Crystal  Space group  System  measured  Method  Remark  Work function [eV]
IrCoAl2  -  (110) film, about 8 Å thick  -  PW91  -  4.97
Pt2Mo-type VNi2  Immm  (001) surface, 7.5 Å film  -  r²SCAN  -  4.96
hexagonal FeTe  P63/mmc  (10-10) surface, 14.3 Å film  FeTe (P4/nmm): work function 4.43 eV (film, 10 layers, (001) face, UPS)  GGA-PBE  -  4.64
TiTaSi4 (010) surface  P2_1/m  5.3 Å slab  -  RPBE  -  4.28
Ta2PdSe6  C2/m  ultrathin sheet, number of layers: 2  -  PBE+D3(BJ)  -  5.06
PtInSn  Pmmn  (010) surface, 4.5 Å film  -  GGA-PBEsol  -  4.43
orthorhombic PtSi (010) surface  Pnma  3.6 Å slab  PtSi (Pnma): work function 5.4 eV (300 K)  r2SCAN+rVV10  -  5.16
TaNbMo3 (11-20) surface  R3m  6.8 Å slab  -  GGA-PBE  -  4.62
CoPtSi4 (101) surface  P4/mmm  6.4 Å slab  -  GGA-PBEsol  -  4.87
Heusler VMn2Al (110) surface  -  6.1 Å slab  -  r²SCAN  doubtful  4.92
ordered Hf0.5Zr0.5Al3 (100) surface  I4mm  6.0 Å slab  -  GGA-PBEsol  -  4.37
NbSe2  P6_3/mmc  ultrathin sheet, number of layers: 3  NbSe2 (P63/mmc): work function 5.9 eV  PBE+D3(BJ)  -  5.58